Calculated properties

Zr at the Bi position (Zr_{Bi}) (site 3 of 3) in Bi3InTe6 (Cm) (1-in-9 replacement) was studied in r2SCAN+D3(BJ), where its largest on-site spin moment equals 0.084 μ_B.

Within HSE06, a (100) slab of Cs2ReFBr5 (I4mm) (slab thickness = 14.9 Å) (remark: not the ground state) is found to have a largest on-site spin moment of 1.661 μ_B.

A (001) slab of Cs2VF4 (I4/mmm) (slab thickness = 7.3 Å) was studied in PBEsol (remark: not the ground state; doubtful: the k-mesh, or the interpolation on it, may be too coarse), where its largest on-site spin moment equals 2.291 μ_B.

Se substituting for I in Rb2N3I (P4/mbm) (1 in 8) was studied in TPSSh (remark: doubtful: differences from other cells or methods may come from unequal k-meshes, smearings or other settings), where its largest on-site spin moment equals 0.491 μ_B.

Experiment gives Ba2NiF6 (tetragonal, I4/mmm) an ordered moment of 1.9 μB (for Ni, 4.2 K). Within HSE06, Ba2NiF6 (P-3m1) is found to have a largest on-site spin moment of 1.790 μ_B.

Within r²SCAN, Mg substituting for Li in Li2BaAs2 (I4/mmm) (1 in 18) is found to have a largest on-site spin moment of 0.029 μ_B.

As measured, TbHO2 (P21/m) has an ordered moment of 8.02 μB (for Tb, at 4.2 K, by neutron diffraction, on a powder). monoclinic TbHO2 was studied in HSE06, where its largest on-site spin moment equals 5.907 μ_B.

Sb at the Se position (Sb_{Se}) (next to 1 Cr and 2 V) in V3CrSe8 (R-3m) (1-in-16 replacement) was studied in HSE06, where its largest on-site spin moment equals 2.997 μ_B.

Ag2FeSnSe2S2 (Pc) was studied in r²SCAN (remark: not the ground state), where its largest on-site spin moment equals 3.338 μ_B.

In experiments on CoTiO3 (R-3), the ordered moment is 3.08 μB (ilmenite, for Co, 1.5 K, neutron powder diffraction). ilmenite-type CoTiO3 was studied in r²SCAN, where its largest on-site spin moment equals 2.636 μ_B.

Within PBEsol+SOC, a (101) slab of Gd2O2Te (I4/mmm) (slab thickness = 11.2 Å) is found to have a largest on-site spin moment of 6.731 μ_B and a largest magnitude of the atomic orbital moment μ_L of 0.027 μ_B.

Within r²SCAN, Re at the Ta position (Re_{Ta}) in rhombohedral double perovskite Ba2BiTaO6 (1-in-4 replacement) (remark: doubtful) is found to have a largest on-site spin moment of 1.107 μ_B.

Within r2SCAN-L, BiInMn2O6 (R3) is found to have a largest on-site spin moment of 4.117 μ_B.

Within HISS, CoNi3Cu2 (P3m1) (remark: doubtful: the cells may be in different spin or electronic states, so their differences needn't come from the stated change) is found to have a largest on-site spin moment of 1.863 μ_B.

Within PBEsol+SOC, CsNiC2N2Cl (I4/mmm) is found to have a largest on-site spin moment of 1.472 μ_B and a largest magnitude of the atomic orbital moment μ_L of 0.105 μ_B.

Within HSE06, the (001) surface of Cs4RuO4 (I4/m) (11.8 Å film) (remark: not the ground state) is found to have a largest on-site spin moment of 1.190 μ_B.

A (11-20) slab of SrMnF6 (R-3m) (slab thickness = 10.7 Å) was studied in r2SCAN+rVV10, where its largest on-site spin moment equals 2.556 μ_B.

A neutral H interstitial (H_{i}) in Sr4HfO6 (R-3c) (simulation box of 44 atoms) was studied in SOGGA11, where its largest on-site spin moment equals 0.073 μ_B.

Ag4Fe2Sn2Se7S (Pm) was studied in TM (remark: not the ground state), where its largest on-site spin moment equals 3.187 μ_B.

Within PBEsol, a (100) slab of NiSeO3 (Pnma) (slab thickness = 11.7 Å) (remark: not the ground state) is found to have a largest on-site spin moment of 1.584 μ_B.

The (11-20) surface of SrRhF6 (R-3m) (3.6 Å film) was studied in r2SCAN+D3(BJ), where its largest on-site spin moment equals 0.647 μ_B.

Within HSE06, vanadium at the Hf position in NaBiHf2O6 (C2/m) (1-in-6 replacement) (remark: doubtful: differences from other cells or methods may come from unequal k-meshes, smearings or other settings) is found to have a largest on-site spin moment of 0.770 μ_B.

Within r2SCAN+rVV10, SrRuTeO6 (P312) is found to have a largest on-site spin moment of 1.296 μ_B.

Within HSE06, a (010) slab of ZnVO3 (Cmcm) (slab thickness = 5.1 Å) is found to have a largest on-site spin moment of 0.759 μ_B.